MACE-MPA-0 (machine-learned potential) gives BO₃V [R3̄c] (lattice parameters set to AlBO₃ values) a shear modulus (Hill average) of 90.98 GPa, a Young's modulus (Hill average) of 250.7 GPa, an elastic constant C11 of 539.7 GPa, an elastic constant C12 of 324.5 GPa, an elastic constant C13 of 277.0 GPa and an elastic constant C33 of 353.7 GPa.
PET-OMat-S (machine-learned potential) gives GeTe₂Zn [P4/mmm] a shear modulus (Hill average) of 26.54 GPa, a Young's modulus (Hill average) of 66.66 GPa, an elastic constant C11 of 75.51 GPa, an elastic constant C12 of 33.38 GPa, an elastic constant C13 of 25.06 GPa and an elastic constant C33 of 92.10 GPa.
EAM (force field) gives Ni₂Pd [P3̄m1] a shear modulus (Hill average) of 53.37 GPa, a Young's modulus (Hill average) of 142.6 GPa, an elastic constant C11 of 233.1 GPa, an elastic constant C12 of 108.4 GPa, an elastic constant C13 of 92.14 GPa and an elastic constant C33 of 248.5 GPa.
PET-OMAD-S (machine-learned potential) predicts that rock salt SbSc has a shear modulus (Hill average) of 36.36 GPa, a Young's modulus (Hill average) of 92.57 GPa, an elastic constant C11 of 166.9 GPa, an elastic constant C12 of 18.55 GPa and an elastic constant C44 of 21.57 GPa.
MACE-MPA-0 (machine-learned potential) gives NbO₆Pb₂Sc [Amm2] a shear modulus (Hill average) of 44.26 GPa and a Young's modulus (Hill average) of 114.6 GPa.
LDA predicts that rock salt InN (lattice parameters set to HfN values) has a shear modulus (Hill average) of 154.9 GPa, a Young's modulus (Hill average) of 397.2 GPa, an elastic constant C11 of 525.7 GPa, an elastic constant C12 of 192.6 GPa and an elastic constant C44 of 147.6 GPa.
PET-OMAD-S (machine-learned potential) predicts that K₃S₃Sb [R3c] has a shear modulus (Hill average) of 10.39 GPa, a Young's modulus (Hill average) of 25.73 GPa, an elastic constant C11 of 41.38 GPa, an elastic constant C12 of 15.84 GPa, an elastic constant C13 of 10.10 GPa and an elastic constant C33 of 14.96 GPa.
PBEsol predicts that SrO2 [I4/mmm] (at 4 GPa) has a shear modulus (Hill average) of 50.83 GPa, a Young's modulus (Hill average) of 131.4 GPa, an elastic constant C11 of 196.6 GPa, an elastic constant C12 of 91.57 GPa and an elastic constant C13 of 49.78 GPa.
rev-vdW-DF2 gives BP [Fmm2] (lattice parameters set to BAs values) a shear modulus (Hill average) of 40.30 GPa, a Young's modulus (Hill average) of 87.93 GPa and a Poisson's ratio (Hill average) of 0.091. In the lab, unstrained BP (F-43m) shows a shear modulus of 136 GPa, a Young's modulus of 324 GPa and a Poisson's ratio of 0.19.
optB88-vdW predicts that MoSi₆W₂ [C222] (remark: doubtful) has a shear modulus (Hill average) of 137.3 GPa, a Young's modulus (Hill average) of 334.8 GPa, a Poisson's ratio (Hill average) of 0.219, a longitudinal speed of sound in a polycrystal of 6.713 km/s, a transverse speed of sound in a polycrystal of 4.027 km/s and an elastic Debye temperature of 553.3 K.
PET-OMat-S (machine-learned potential) gives Al₃AsSb₂ [I4̄m2] a shear modulus (Hill average) of 31.34 GPa, a Young's modulus (Hill average) of 78.71 GPa, an elastic constant C11 of 101.1 GPa, an elastic constant C12 of 21.17 GPa, an elastic constant C13 of 39.05 GPa and an elastic constant C33 of 82.22 GPa.
SevenNet-l3i5 (machine-learned potential) predicts that LiNaS₂ [P6₃/mmc] has a shear modulus (Hill average) of 4.55 GPa, a Young's modulus (Hill average) of 12.76 GPa, an elastic constant C11 of 33.88 GPa, an elastic constant C12 of 32.85 GPa, an elastic constant C13 of 4.72 GPa and an elastic constant C33 of 44.77 GPa.
PET-OMat-S (machine-learned potential) predicts that Fe₃InO₆ [R3] has a shear modulus (Hill average) of 69.95 GPa, a Young's modulus (Hill average) of 184.8 GPa, an elastic constant C11 of 294.2 GPa, an elastic constant C12 of 141.0 GPa, an elastic constant C13 of 117.9 GPa and an elastic constant C33 of 227.5 GPa.
PBEsol predicts that rutile F₂Zn [P4₂/mnm] has a shear modulus (Hill average) of 35.81 GPa, a Young's modulus (Hill average) of 96.95 GPa, an elastic constant C11 of 125.2 GPa, an elastic constant C12 of 95.77 GPa and an elastic constant C13 of 93.64 GPa. As measured, it has a shear modulus of 39.4 GPa, a C11 of 125.5 GPa, a C12 of 91.8 GPa and a C13 of 83 GPa.
MACE-MPA-0 (machine-learned potential) predicts that L12 Al₃Zr has a shear modulus (Hill average) of 61.64 GPa, a Young's modulus (Hill average) of 155.0 GPa, an elastic constant C11 of 169.6 GPa, an elastic constant C12 of 74.82 GPa, an elastic constant C44 of 73.52 GPa and a Poisson's ratio (Hill average) of 0.257. As measured, Al3Zr (tetragonal, I4/mmm) has a Young's modulus of 196 GPa. As measured, Al3Zr (I4/mmm) has a Poisson's ratio of 0.19 (single crystal).
PET-OMAD-S (machine-learned potential) predicts that Nb3V3GaGe [R3] has a shear modulus (Hill average) of 56.30 GPa, a Young's modulus (Hill average) of 150.9 GPa, an elastic constant C11 of 229.2 GPa, an elastic constant C12 of 121.0 GPa, an elastic constant C13 of 123.5 GPa and an elastic constant C33 of 222.3 GPa.
PBEsol predicts that O₂Ti [Pnma] has a shear modulus (Hill average) of 24.71 GPa, a Young's modulus (Hill average) of 66.53 GPa, a Poisson's ratio (Hill average) of 0.346, a longitudinal speed of sound in a polycrystal of 6.265 km/s, a transverse speed of sound in a polycrystal of 3.037 km/s and an elastic Debye temperature of 399.1 K. Measurements on O2Ti (phase not stated) find a shear modulus of 112 GPa, a Young's modulus of 289.4 GPa (single crystal) and a Poisson's ratio of 0.28 (polycrystal, 298 K). Measurements on O2Ti (rutile, P42/mnm) find a longitudinal speed of sound of 9.262 km/s (single crystal, 298 K, Hill average from single-crystal constants, ultrasonic pulse), a transverse speed of sound of 5.076 km/s (single crystal, 298 K, Hill average from single-crystal constants, Brillouin scattering) and a Debye temperature of 760 K.
SevenNet-l3i5 (machine-learned potential) gives Mg4Zr2SiGeN8 [P1] a shear modulus (Hill average) of 55.65 GPa, a Young's modulus (Hill average) of 147.3 GPa, a Poisson's ratio (Hill average) of 0.324, a longitudinal speed of sound in a polycrystal of 7.408 km/s, a transverse speed of sound in a polycrystal of 3.782 km/s and an elastic Debye temperature of 534.7 K.
MACE-MPA-0 (machine-learned potential) gives AgCoMo₃Nb₃ [R3] a shear modulus (Hill average) of 64.90 GPa, a Young's modulus (Hill average) of 174.3 GPa, an elastic constant C11 of 273.0 GPa, an elastic constant C12 of 139.7 GPa, an elastic constant C13 of 150.4 GPa and an elastic constant C33 of 241.8 GPa.
MACE-MPA-0 (machine-learned potential) gives STe₂Zn₃ [I4̄m2] a shear modulus (Hill average) of 21.13 GPa, a Young's modulus (Hill average) of 55.28 GPa, an elastic constant C11 of 82.54 GPa, an elastic constant C12 of 21.24 GPa, an elastic constant C13 of 39.77 GPa and an elastic constant C33 of 65.27 GPa.
WC predicts that rock salt BaS [Fm3̄m] has a shear modulus (Hill average) of 26.51 GPa, a Young's modulus (Hill average) of 66.82 GPa, an elastic constant C11 of 106.1 GPa, an elastic constant C12 of 16.73 GPa and an elastic constant C44 of 18.43 GPa.
SevenNet-0+D3(BJ) (machine-learned potential) gives InSb₃Se₂Te₄ [R3m] a shear modulus (Hill average) of 8.87 GPa, a Young's modulus (Hill average) of 24.91 GPa, an elastic constant C11 of 58.02 GPa, an elastic constant C12 of 41.78 GPa, an elastic constant C13 of 34.72 GPa and an elastic constant C33 of 51.98 GPa.
MACE-MPA-0 (machine-learned potential) gives BiGa [P6₃/mmc] (remark: doubtful: it relaxed to a cell whose proportions differ from the given one's by over 8%) a shear modulus (Hill average) of 7.20 GPa, a Young's modulus (Hill average) of 20.48 GPa and an energy relative to the CsCl type structure of 0.72 meV/atom.
PET-OMAD-S (machine-learned potential) predicts that cubic BaO₃Sn [Pm3̄m] has a shear modulus (Hill average) of 94.58 GPa, a Young's modulus (Hill average) of 233.3 GPa, an elastic constant C11 of 275.5 GPa, an elastic constant C12 of 80.80 GPa, an elastic constant C44 of 92.79 GPa and a Poisson's ratio (Hill average) of 0.233. In experiments on it, the shear modulus is 99.9 GPa (polycrystal, 95% dense, ultrasonic pulse-echo), the Young's modulus is 244 GPa (cubic, ceramic) and the Poisson's ratio is 0.22 (ceramic, 298 K, 95% dense, derived from measured E and G).